## CeCu2Si2 [I4/mmm]
DFT (PBE) results
enthalpy of formation: -0.58 eV atom⁻¹

## Co2TiGa [Fm-3m]
HSEsol results
enthalpy of formation: -0.57 eV atom⁻¹
experiment: formation enthalpy = -0.5617 eV/atom (powder, 298 K, high-temperature direct synthesis calorimetry)

## TaFe2 [P6_3/mmc]
r²SCAN+rVV10, corrected for spin-orbit coupling results
enthalpy of formation: -0.10 eV atom⁻¹
experiment: formation enthalpy = -13.8 kcal/mol, or -0.199 eV/atom (298 K)

## chalcocyanite (CuSO4)
RPBE results
remark: it relaxed far from the starting structure
enthalpy of formation: -0.88 eV atom⁻¹
experiment: formation enthalpy = -771.4 kJ/mol (298 K)

## Tl4CdI6 [P4/mnc]
r²SCAN+rVV10 results
enthalpy of formation: -0.74 eV atom⁻¹

## Zn3In2S6 [P3m1]
vdW-DF-cx results
enthalpy of formation: -0.66 eV atom⁻¹

## CsSCN [Pnma]
BEEF-vdW results
enthalpy of formation: -0.55 eV atom⁻¹
experiment: formation enthalpy = -50 kcal/mol (298 K, thiocyanate)

## L12-ordered Mn3Ir
optB88-vdW results
enthalpy of formation: -0.21 eV atom⁻¹

## Zr5Sn3 [P6_3/mcm]
rVV10 results
enthalpy of formation: -0.50 eV atom⁻¹
experiment: formation enthalpy = -569.6 kJ/mol (direct synthesis calorimetry)

## BaHgS2 [Pmc2_1]
SCAN results
enthalpy of formation: -1.38 eV atom⁻¹

## alpha-KHF2 [I4/mcm]
DFT (PBE) results
enthalpy of formation: -2.28 eV atom⁻¹
experiment: formation enthalpy = -219.98 kcal/mol, or -2.3848 eV/atom (298 K)

## chalcostibite CuSbS2
OFR2 results
enthalpy of formation: -0.28 eV atom⁻¹
experiment: formation enthalpy = -119 kJ/mol (298 K, EMF)

## hexagonal LaBr3
rev-vdW-DF2 results
enthalpy of formation: -2.07 eV atom⁻¹
experiment: formation enthalpy = -907.2 kJ/mol

## Mg2Cu [Fddd]
MACE-MPA-0 (a learned potential that was trained on PBE), at its own relaxed structure and not DFT's results
enthalpy of formation: -0.11 eV atom⁻¹
experiment: formation enthalpy = -28.8 kJ/mol (298 K)

## Cs2Hg6S7 [P4_2nm]
rev-vdW-DF2 results
enthalpy of formation: -0.45 eV atom⁻¹

## Heusler Co2MnSi
HSEsol results
enthalpy of formation: -0.43 eV atom⁻¹
experiment: formation enthalpy = -169 kJ/mol (at 298 K, by direct synthesis calorimetry)